Simulation summary

r²SCAN run on orthorhombic Sr₄Zr₃O₁₀ (space group Pbca), neutral vacant zirconium site finished: change of the net moment by a vacancy = 0.00 μB
r²SCAN run on rhombohedral NiSi₁₆N₃₁ (space group R3) (remark: the magnetic order is undecided) finished: largest atomic moment = 0.34 μB, magnetisation = 0.03 T, lead of parallel spins over the best other order = 0.0 meV per magnetic atom
r²SCAN run on monoclinic Nb6C5 (space group C2/m), dilute Sb solute finished: heat of solution of Sb on Nb's site = 4.97 eV, heat of solution of Sb on Nb's site at saturation = 4.97 eV, change of volume by one atom of Sb on Nb's site = 4.9 Å³
r²SCAN+U run on monoclinic CrSn(PO₄)₂ (space group P2₁/m) finished: volume = 12.3 Å³ per atom
r²SCAN+U run on tetragonal Sr₇Cu₈RhO₁₆ (space group I4/mmm) finished: shear modulus = 72 GPa, Young's modulus = 181 GPa
PBEsol run on orthorhombic Sc₂Ir₃Al (space group Cmmm), (111) surface finished: work function = 4.15 eV
r²SCAN run on monoclinic Ba₄Mo₃O₁₀ (space group P2₁) finished: net magnetic moment = 0.00 μB per atom
r²SCAN run on orthorhombic Ba₃PdZn₂ (space group Pnma) finished: volume = 35.5 Å³ per atom
r²SCAN run on tetragonal CePd₂Ga₂ (space group P4/nmm) finished: volume = 19.2 Å³ per atom
r²SCAN run on W2N3 (space group Cm), interstitial P finished: volume that one added P atom takes up = 14.0 Å³, change of the cell's net moment with one P atom added = 1.37 μB
r²SCAN run on NdBO3 (space group Pnma) finished: volume = 11.8 Å³ per atom [measured: volume = 11.73 Å³/atom (diffraction)]
HSE06 run on orthorhombic InSbTe (space group Pnma) finished: complexity factor of the holes in HSE06 = 2.8, hole mass in HSE06, in the lightest direction = 0.25 mₑ, hole mass in HSE06, in the heaviest direction = 3.31 mₑ, least vertical distance from the holes' band to the next, near its edge, in HSE06 = 0.27 eV, assured complexity factor of the holes in HSE06 = 2.8, assured density-of-states mass of the holes in HSE06 = 0.97 mₑ